First-principles data

With BEEF-vdW, we obtain for triclinic Br2 Ga1 I1 [P-1] (pressure: 8 GPa) a lowest optical-branch frequency at the BZ center (negative for an imaginary mode) of 42.20 cm⁻¹.
Calculations on hexagonal BaBr2 [P-62m] (+1.5% uniaxial strain along [1-100]) with PBEsol yield a static dielectric constant κ of 12.3.
Calculations on rhombohedral Pd5Pb intermetallic [R32] with optB88-vdW yield a near-Fermi-level density of states (DOS, window half-width ≈ 0.2 eV) of 0.764 states/eV per atom.
With MACE-MPA-0 (machine-learned potential), we obtain for rhombohedral CrMo3Ru2 intermetallic [R-3m] ((11-20) in-plane biaxial strain of +1.2%) (remark: without LO-TO splitting) a highest optical phonon frequency at Γ of 223 cm⁻¹.
Calculations on trigonal Nb2V2Au3 intermetallic [P3m1] with PBEsol (remark: not the ground state) yield a net spin moment of 0.10 Bohr magnetons per atom.
In experiments on unstrained MnS2 (pyrite, Pa-3), the highest zone-centre phonon is 480 cm⁻¹ (powder, Raman scattering in diamond anvil cell). Calculations on rhombohedral manganese disulfide (MnS2) [R-3m] ((0001) in-plane biaxial strain of +2.4%) with r2SCAN+rVV10 (remark: without LO-TO splitting) yield a highest optical phonon frequency at Γ of 368 cm⁻¹.
With PBEsol, we obtain for trigonal cadmium mercury selenide Cd5HgSe6 [P31m] (remark: doubtful) a lattice thermal conductivity perpendicular to the c axis at 300 K of 2.324 W/(m K) and an isotopically pure lattice thermal conductivity κ_pure at 300 K, averaged over x, y and z of 2.470 W/(m K).
With MACE-MPA-0 (machine-learned potential), we obtain for tetragonal barium ruthenium silver carbide Ba2RuAgC [P4/mmm] a volume per atom of 27.4 Å3/atom.